Mo3NbSe8 (Pmm2); DFT-LDA (remark: doubtful); DOS within ~0.4 eV of EF 0.280 states/eV per atom
Al8Te2Se3S3 (P3m1); MACE-MPA-0+D3(BJ) (machine-learned potential); elastic stiffness coefficient c44 10.81 GPa
Pb3Ge2Sn (P3m1); GGA-PBEsol; calculated energy gap 0.00 eV
Li2MnFeO4 (P2, monoclinic); GGA-PBE (remark: doubtful); unit-cell parameter c 4.293 Å; first-shell O bond distance (max.) 2.274 Å
LiTiO3 (P4mm, tetragonal); GGA-PBEsol; V/N 11.5 Å^3/atom
beta-chromium phosphate, +1.5% (001) biaxial strain; rSCAN (remark: not the ground state); magnetic moment per atom 0.50 μB per atom
hexagonal close-packed ruthenium; GGA-PBE; ⟨vF⟩ 6.936 10⁵ m/s; directionally averaged bare plasma frequency 8.913 eV; in-plane Drude plasma frequency 8.577 eV; Drude plasma frequency for light polarized along c 9.549 eV; ⟨ρλ⟩ (orientational average) 4.566 10⁻¹⁶ Ω m²; ρ0λ within the basal plane 5.086 10⁻¹⁶ Ω m²; vs expt.: Ru (P63/mmc): product of resistivity and mean free path 5.06 10⁻¹⁶ Ω m² (film, by Fuchs' model, Fuchs-Sondheimer fit of resistivity against thickness)
BaPtSb (P-6m2, hexagonal); GGA-PBE; lowest Γ-point phonon frequency excluding acoustic modes (imaginary reported as negative) 53.25 1/cm
ScAlN2 (P4/mmm, tetragonal), -1% axial strain in the [100] direction; GGA-PBEsol; calculated energy gap 0.53 eV
SnPb3S4 (Cmmm, orthorhombic), pressure: 6 GPa; CHGNet 0.3.0 (machine-learned potential) (remark: without LO-TO splitting); ω_max(Γ) 274 1/cm
ZnHgSSe (R3m); PW91; harmonic mean of the directional hole effective masses 0.109 m0
AuAg (Pm); RPBE; formation enthalpy -0.04 eV atom⁻¹; vs expt.: Ag0.5Au0.5 (alloy, Fm-3m): formation enthalpy -0.95 kcal/mol, or -0.0412 eV/atom (solid solution)
Ir2NbVO8 (Pmmm, orthorhombic); GGA-PBEsol; calculated energy gap 0.00 eV
cobalt monoboride (Pnma, orthorhombic), +1.2% axial strain in the [010] direction; GGA-PBE; strain energy per atom 1.014 meV atom⁻¹; longitudinal stress in uniaxial tension (+) or compression (−) 3.949 GPa
vanadyl arsenate (Pmn21, orthorhombic), -1.5% (001) biaxial strain; PBE+D3(BJ); V/N 12.9 Å^3/atom; vs expt.: unstrained VAsO5 (P21/c): volume 11.92 Å³/atom (298 K, diffraction)
SnPbSTe (Pmn21), -3% biaxial strain in the (010) plane; r²SCAN+rVV10 (remark: doubtful: the gap is so narrow that the bands may be crossed or inverted); calculated minimum vertical band gap 0.328 eV